Calculated properties

| Formula | Space group | System | Method | Calculated electronic band gap [eV] | expt. |
|---|---|---|---|---|---|
| HfZrO4 | Pc | - | TPSS | 3.88 | - |
| wurtzite GaP | P63mc | (10-10) surface, 13.4 Å film | r²SCAN | 1.66 | GaP (P63mc): band gap = 2.19 eV (nanostructure, film, 10 K, photoluminescence excitation) |
| BaCdAsF(100) surface | P4/nmm | 8.8 Å thick layer | r²SCAN | 1.25 | - |
| HfGeSn2O8 | Immm | - | r²SCAN | 2.16 | - |